According to r2SCAN+rVV10, trigonal TbSn3Bi5 (P3m1) has a D<sub>calc</sub> of 8.31 g cm⁻³, a decomposition energy ΔE<sub>d</sub> (compound minus competing phases) of 126 meV atom⁻¹ and a DOS(E<sub>F</sub>) of 0.57 per eV per atom.
At the r2SCAN+U level, CuAuVO<sub>5</sub> (copper gold vanadium oxide) (Cmme) shows a largest site-resolved magnetic moment of 0.61 Bohr magnetons, a magnetization of 0.00 T and a magnetic energy difference ΔE = E<sub>other</sub> − E<sub>FM</sub> (lowest-energy other order) of -9.3 meV per magnetic atom.
At the DFT (r2SCAN) level, BaPbZr2O6 (R3) shows a mean atomic volume of 15 Å³ per atom.
Experiment gives NaSbO3 (ilmenite, R-3) a band gap of 3.6 eV. At the r2SCANh level, NaSbO3 (Pm-3m) shows a calculated VBM–CBM gap of 1.4 eV.
According to DFT (r2SCAN), the (001) facet of Mn-Ir-Pt compound MnIrPt (P4mm) has an E<sub>surf</sub> of 2.3 J m⁻².
According to DFT (r2SCAN), Mg<sub>2</sub>AsN<sub>3</sub> (Cmc2<sub>1</sub>) has a bulk elastic modulus of 141 GPa.
At the the RPA on formation and cohesion (on r2SCAN's orbitals) level, In(NO<sub>2</sub>)<sub>3</sub> (R-3) (remark: from fcc In) shows a formation energy in the random phase approximation of -0.33 eV per atom.
At the r2SCAN+U level, MnPoO3 (Pnma) shows a D<sub>calc</sub> of 7.93 g cm⁻³ and a decomposition energy ΔE<sub>d</sub> (compound minus competing phases) of 36 meV atom⁻¹.
According to DFT (r2SCAN), Ni<sub>4</sub>Si<sub>3</sub>B (Pm) has a ΔE<sub>f</sub> of -0.3 eV per atom.
At the r2SCAN+rVV10 level, Cu<sub>2</sub>Se (copper selenide) (P42<sub>1</sub>2) shows a bulk elastic modulus of 36 GPa.
According to DFT (r2SCAN), Bi4O7 (Cmcm) has a D<sub>calc</sub> of 9.54 g cm⁻³, a decomposition energy ΔE<sub>d</sub> (compound minus competing phases) of 45 meV atom⁻¹ and an E<sub>coh</sub> of 3.79 eV per atom.
At the r2SCAN+rVV10 level, NaRu(OH)<sub>6</sub> (R-3) shows a G of 31 GPa and an E of 78 GPa.
At the r2SCAN+rVV10 level, LaCr<sub>3</sub>As<sub>3</sub> (lanthanum chromium arsenide) (P6<sub>3</sub>/mmc) shows a ΔE<sub>f</sub> of -0.6 eV per atom.
At the DFT (r2SCAN) level, Mg<sub>2</sub>Al<sub>2</sub>O<sub>5</sub> (magnesium aluminum oxide) (R-3m) shows a mean atomic volume of 11 Å³ per atom.
According to r2SCAN+U, Cu<sub>9</sub>Mg<sub>8</sub>Fe<sub>3</sub>Sb<sub>4</sub>O<sub>27</sub> (Cm) has a G of 51 GPa and an E of 135 GPa.
According to r2SCAN+U+rVV10, NaCu2MnTc4O12 (Immm) has a ΔE<sub>f</sub> of -1.6 eV per atom.
In experiments on AlN (P63mc), the bulk modulus is 202 GPa (wurtzite). At the DFT (r2SCAN) level, wurtzite AlN (P63mc) shows a bulk elastic modulus of 210 GPa.
According to DFT (r2SCAN), CrNiC (chromium nickel carbide) (Pc) (remark: the magnetic order is undecided) has a largest site-resolved magnetic moment of 1.70 Bohr magnetons, a magnetization of 0.00 T, an abs((N_↑ − N_↓)/(N_↑ + N_↓)) at E<sub>F</sub> of 0.00 % and a magnetic energy difference ΔE = E<sub>other</sub> − E<sub>FM</sub> (lowest-energy other order) of -24 meV per magnetic atom.
At the DFT (r2SCAN) level, the Sc-Ag compound Sc<sub>3</sub>Ag (I4/mcm) shows a calculated VBM–CBM gap of 0.0 eV.
According to DFT (r2SCAN), Mn<sub>22</sub>GaB<sub>6</sub> (manganese gallium boride) (Fm-3m) (remark: the magnetic order is undecided) has a total magnetic moment per atom of 0.1 Bohr magnetons per atom.
According to r2SCAN+U, FeScTaO<sub>5</sub> (iron scandium tantalum oxide) (P2<sub>1</sub>/c) has a calculated smallest valence-to-conduction band separation at the same k-point of 2.30 eV.
According to DFT (r2SCAN), the (10-10) facet of Hf-Nb-Mn-Al compound HfNbMn<sub>3</sub>Al (P6<sub>3</sub>mc) has a workfunction of 4.1 eV.
Experimentally, Co2TiAl (Fm-3m) has a formation enthalpy of -220 kJ/mol (powder, 298 K, high-temperature direct synthesis calorimetry). At the DFT (PBEsol) level, L21 Co<sub>2</sub>TiAl shows a ΔE<sub>f</sub> of -0.6 eV per atom.
According to DFT (r2SCAN), Be<sub>13</sub>Si<sub>2</sub>P<sub>6</sub> (I-43m) has a mean atomic volume of 13 Å³ per atom.